When AlAu7Gd2P3 [No. 119] is calculated with PBE+U, the cell parameter a is 4.064 Å and the unit cell dimension c is 30.65 Å.

When SnCdCu2O4 [No. 149] is calculated with DFT (PBEsol), the cell parameter a is 5.750 Å, the unit cell dimension c is 11.59 Å, the theoretical density is 6.340 g cm⁻³, the avg. NN distance rNN is 1.907 Å, the minimum first-shell coordination distance d_min of O is 1.787 Å and the maximum distance from O to its first-shell neighbors is 1.849 Å.

When Pd4GeSi [P-6m2] (at 2.5 GPa) is calculated with DFT (PBEsol), the cell parameter a is 4.200 Å, the unit cell dimension c is 5.535 Å, the theoretical density is 10.34 g cm⁻³, the avg. NN distance rNN is 2.528 Å and the d_avg (Pd site to first-shell neighbours) is 2.744 Å.

When Nb4Ta2AsP5 [No. 8] (+0.5% [001] uniaxial strain) is calculated with DFT (PBE), the cell parameter a is 11.94 Å, the unit-cell edge length b is 3.346 Å, the unit cell dimension c is 10.18 Å, the theoretical density is 8.205 g cm⁻³, the avg. NN distance rNN is 2.546 Å and the minimum first-shell coordination distance d_min of P is 2.533 Å.

When Bi3As5 [No. 160] is calculated with DFT (PBEsol), the cell parameter a is 8.218 Å, the unit cell dimension c is 10.72 Å, the theoretical density is 7.955 g cm⁻³, the avg. NN distance rNN is 2.665 Å, the minimum first-shell coordination distance d_min of Bi is 2.799 Å and the maximum distance from Bi to its first-shell neighbors is 3.158 Å.

When YEuN2 [No. 187] (at 5 GPa) is calculated with DFT (PBEsol), the cell parameter a is 3.974 Å, the unit cell dimension c is 4.880 Å, the theoretical density is 6.689 g cm⁻³, the avg. NN distance rNN is 2.295 Å and the mean distance between the europium site and the 5 closest atoms is 2.353 Å.

When PtNi [No. 166] ((0001) in-plane biaxial strain of +1%) is calculated with DFT (PBE), the cell parameter a is 2.741 Å, the unit cell dimension c is 12.66 Å, the theoretical density is 15.35 g cm⁻³, the avg. NN distance rNN is 2.638 Å, the minimum first-shell coordination distance d_min of Ni is 2.638 Å and the maximum distance from Ni to its first-shell neighbors is 2.741 Å.

Experimentally, SnO (tP4, P4/nmm) has a density of 6.45 g/cm³. When SnO (tin monoxide) [No. 64] (relaxed from Cmce form 1) is calculated with r²SCAN+rVV10, the cell parameter a is 4.522 Å, the unit-cell edge length b is 5.149 Å, the unit cell dimension c is 12.11 Å, the theoretical density is 6.343 g cm⁻³, the avg. NN distance rNN is 2.142 Å and the minimum distance from Sn to any other atom is 2.142 Å.

When PtCoSi2 [No. 4] is calculated with DFT (PBE), the cell parameter a is 4.587 Å, the unit-cell edge length b is 4.676 Å, the unit cell dimension c is 4.792 Å, the theoretical density is 10.03 g cm⁻³, the avg. NN distance rNN is 2.365 Å and the β (conventional cell) is 91.52 degrees.

In experiments on ZrO2 (Pca21), a = 5.26, b = 5.068, c = 5.077 Å (diffraction, on the paper's own axes). In experiments on ZrO2 (phase not stated), the density is 5850 kg/m³, or 5.85 g/cm³. When ferroelectric orthorhombic zirconia is calculated with DFT (PBEsol), the cell parameter a is 5.258 Å, the unit-cell edge length b is 5.054 Å, the unit cell dimension c is 5.073 Å, the theoretical density is 6.070 g cm⁻³ and the avg. NN distance rNN is 2.068 Å.

We ran PBE+U on V3Y2Na2O10 [No. 139] and found that its cell parameter a is 3.862 Å and its unit cell dimension c is 27.31 Å.

When Cu2GaAlO4 [P-3m1] (+1.2% biaxial strain in the (0001) plane) is calculated with DFT (PBEsol), the cell parameter a is 2.947 Å, the unit cell dimension c is 11.32 Å, the theoretical density is 5.617 g cm⁻³, the avg. NN distance rNN is 1.877 Å, the minimum first-shell coordination distance d_min of Cu is 1.846 Å and the maximum distance from Cu to its first-shell neighbors is 1.851 Å.

We ran r2SCAN meta-GGA on GaIn4P5 [No. 44] (-2.4% [001] uniaxial strain) and found that its cell parameter a is 4.141 Å, its unit-cell edge length b is 20.74 Å, its unit cell dimension c is 5.676 Å, its theoretical density is 4.660 g cm⁻³, its avg. NN distance rNN is 2.473 Å and its minimum first-shell coordination distance d_min of P is 2.364 Å.

When Hf2TiNbN4 [R3m] (+1% biaxial strain in the (0001) plane) is calculated with DFT (PBEsol), the cell parameter a is 3.139 Å, the unit cell dimension c is 30.20 Å, the theoretical density is 10.71 g cm⁻³, the avg. NN distance rNN is 2.191 Å, the minimum first-shell coordination distance d_min of Nb is 2.207 Å and the maximum distance from Nb to its first-shell neighbors is 2.225 Å.

We ran PBE+U on AlAu3GdBe6 [No. 167] and found that its cell parameter a is 7.340 Å and its unit cell dimension c is 20.69 Å.

When SnMg4SiO8 [No. 10] (at 12 GPa) is calculated with DFT (PBE), the cell parameter a is 5.040 Å, the unit-cell edge length b is 2.915 Å, the unit cell dimension c is 9.073 Å, the theoretical density is 4.642 g cm⁻³, the avg. NN distance rNN is 1.927 Å and the minimum first-shell coordination distance d_min of Mg is 1.951 Å.

We ran r2SCAN meta-GGA on ZrSi3O8 [No. 42] ((100) in-plane biaxial strain of +3%) and found that its cell parameter a is 5.287 Å, its unit-cell edge length b is 13.31 Å, its unit cell dimension c is 14.37 Å, its theoretical density is 1.993 g cm⁻³, its avg. NN distance rNN is 1.650 Å and its minimum first-shell coordination distance d_min of Si is 1.618 Å.

When PbSrGeO4 [No. 19] ((010) in-plane biaxial strain of +2.25%) is calculated with DFT (PBE), the cell parameter a is 6.227 Å, the unit-cell edge length b is 7.328 Å, the unit cell dimension c is 10.32 Å, the theoretical density is 6.084 g cm⁻³, the avg. NN distance rNN is 1.967 Å and the minimum first-shell coordination distance d_min of O is 1.773 Å.

We ran DFT (PBE) on ScYTi2O6 [No. 156] (at 6 GPa) and found that its cell parameter a is 3.399 Å, its unit cell dimension c is 10.97 Å, its theoretical density is 4.927 g cm⁻³, its avg. NN distance rNN is 2.097 Å, its minimum first-shell coordination distance d_min of Ti is 1.996 Å and its maximum distance from Ti to its first-shell neighbors is 2.055 Å.

When MoNbSe4 [P-6m2] (at 4 GPa) is calculated with PBE+D3(BJ), the cell parameter a is 3.299 Å, the unit cell dimension c is 12.14 Å, the theoretical density is 7.324 g cm⁻³, the avg. NN distance rNN is 2.540 Å, the minimum first-shell coordination distance d_min of Se is 2.521 Å and the maximum distance from Se to its first-shell neighbors is 2.559 Å.

When Ti4CN3 [No. 65] ((001) in-plane biaxial strain of +2%) is calculated with r2SCAN meta-GGA, the cell parameter a is 6.154 Å, the unit-cell edge length b is 8.696 Å, the unit cell dimension c is 2.979 Å, the theoretical density is 5.115 g cm⁻³, the avg. NN distance rNN is 2.138 Å and the minimum first-shell coordination distance d_min of Ti is 2.132 Å.

We ran DFT (PBE) on CuInO2 [P4mm] (at 6 GPa) and found that its cell parameter a is 3.936 Å, its unit cell dimension c is 3.040 Å, its theoretical density is 7.418 g cm⁻³, its avg. NN distance rNN is 2.069 Å, its minimum first-shell coordination distance d_min of Cu is 1.973 Å and its maximum distance from Cu to its first-shell neighbors is 1.973 Å.

We ran DFT (PBEsol) on AlGa4As5 [No. 82] and found that its cell parameter a is 8.996 Å, its unit cell dimension c is 5.689 Å, its theoretical density is 4.909 g cm⁻³, its avg. NN distance rNN is 2.462 Å, its minimum first-shell coordination distance d_min of Ga is 2.464 Å and its maximum distance from Ga to its first-shell neighbors is 2.466 Å.

When ZrNbCN [P4/mmm] (-0.5% biaxial strain in the (001) plane) is calculated with DFT (PBEsol), the cell parameter a is 3.190 Å, the unit cell dimension c is 4.484 Å, the theoretical density is 7.649 g cm⁻³, the avg. NN distance rNN is 2.242 Å, the minimum first-shell coordination distance d_min of Nb is 2.242 Å and the maximum distance from Nb to its first-shell neighbors is 2.255 Å.

When WKCsF6 [No. 119] is calculated with DFT-LDA, the cell parameter a is 5.988 Å, the unit cell dimension c is 8.464 Å, the theoretical density is 5.142 g cm⁻³ and the avg. NN distance rNN is 2.191 Å.

We ran rev-vdW-DF2 on ReSnSe4 [No. 10] (at 0.5 GPa) and found that its cell parameter a is 5.616 Å, its unit-cell edge length b is 3.471 Å, its unit cell dimension c is 6.995 Å, its theoretical density is 7.582 g cm⁻³, its avg. NN distance rNN is 2.551 Å and its minimum first-shell coordination distance d_min of Re is 2.483 Å.

When MoN (hexagonal) at ambient pressure is measured, the density is 9.2 g/cm³ (298 K). When delta2-molybdenum mononitride (at 7.5 GPa) is calculated with DFT (PBE), the cell parameter a is 2.836 Å, the unit cell dimension c is 5.662 Å, the theoretical density is 9.263 g cm⁻³, the avg. NN distance rNN is 2.164 Å, the minimum first-shell coordination distance d_min of N is 2.164 Å and the maximum distance from N to its first-shell neighbors is 2.164 Å.

In the lab, LaSn3 (Pm-3m) shows a = 4.774 Å (quoted from Gambino et al.). We ran DFT (PBEsol) on L12 lanthanum tristannide and found that its cell parameter a is 4.727 Å, its theoretical density is 7.784 g cm⁻³ and its avg. NN distance rNN is 3.342 Å.

In the lab, unstrained CuGaSe2 (chalcopyrite, I-42d) shows a density of 5.56 g/cm³. When CuGaSe2 (copper gallium diselenide) [No. 31] ((100) in-plane biaxial strain of -1%) is calculated with DFT-LDA, the cell parameter a is 3.977 Å, the unit-cell edge length b is 7.720 Å, the unit cell dimension c is 5.454 Å, the theoretical density is 5.775 g cm⁻³, the avg. NN distance rNN is 2.342 Å and the minimum first-shell coordination distance d_min of Ga is 2.330 Å.

When BaSr2Ti3O9 [P4/mmm] (+1.6% biaxial strain in the (001) plane) is calculated with r2SCAN meta-GGA, the cell parameter a is 4.005 Å, the unit cell dimension c is 11.71 Å, the theoretical density is 5.307 g cm⁻³, the avg. NN distance rNN is 2.133 Å, the minimum first-shell coordination distance d_min of O is 1.925 Å and the maximum distance from O to its first-shell neighbors is 2.003 Å.

Experiment gives CuPt (hongshiite, R-3m) a density of 15.63 g/cm³. When CuPt [No. 38] is calculated with DFT (PBEsol), the cell parameter a is 2.657 Å, the unit-cell edge length b is 2.635 Å, the unit cell dimension c is 8.104 Å, the theoretical density is 15.14 g cm⁻³, the avg. NN distance rNN is 2.557 Å and the minimum distance from Pt to any other atom is 2.557 Å.

When AlGaN2 [No. 156] is calculated with DFT-LDA, the cell parameter a is 3.124 Å, the unit cell dimension c is 5.061 Å, the theoretical density is 4.842 g cm⁻³, the avg. NN distance rNN is 1.896 Å, the minimum first-shell coordination distance d_min of Al is 1.887 Å and the maximum distance from Al to its first-shell neighbors is 1.893 Å.